DFT results

According to r²SCAN, CaSe2 in I4/mcm has a volume of 24.6 Å³ per atom.
At the HSE level, YIn3N4 in Cm shows a volume of 16.1 Å³ per atom.
At the HSE level, CuLa2CsSe4 in Cmcm shows a volume of 30.6 Å³ per atom. As measured, it has a volume of 29.83 Å³/atom (diffraction).
At the r²SCAN level, SnTaTi2 in Cmcm shows a volume of 17.9 Å³ per atom.
At the r²SCAN level, Sn5Mn8 in Pnma shows a volume of 18.4 Å³ per atom.
At the r²SCAN+rVV10 level, GaMg2AgTe4 in Pmn2_1 shows a volume of 31.8 Å³ per atom.
At the r²SCAN level, CrAgRb2Cl6 in P-3m1 shows a volume of 28.1 Å³ per atom.
According to r²SCAN, AcGe3 in P63/mmc has a volume of 23.6 Å³ per atom.
At the r²SCAN+rVV10 level, BaIn in Cmcm shows a volume of 40.6 Å³ per atom.
At the r²SCAN+U+rVV10 level, zinc blende cobalt(II) oxide shows a volume of 11.7 Å³ per atom. Experimentally, CoO (Fm-3m) has a volume of 9.68 Å³/atom (diffraction).
At the r²SCAN level, CrRb2O3 in Cmce shows a volume of 18.9 Å³ per atom.
According to r²SCAN, YRuGa3 in Pm-3m has a volume of 17.4 Å³ per atom.
According to HSE, ZnLa2BaO5 in I4/mcm has a volume of 15.3 Å³ per atom. Experimentally, it has a volume of 15.38 Å³/atom (diffraction).
According to r²SCAN, Na2HgO2 in I4/mmm has a volume of 15.3 Å³ per atom. As measured, it has a volume of 15.58 Å³/atom (diffraction).
According to r²SCAN, ordered BeSiSb1.5P0.5 in C2 has a volume of 22.4 Å³ per atom.
According to r²SCAN, WY3O7 in C222_1 has a volume of 13.0 Å³ per atom.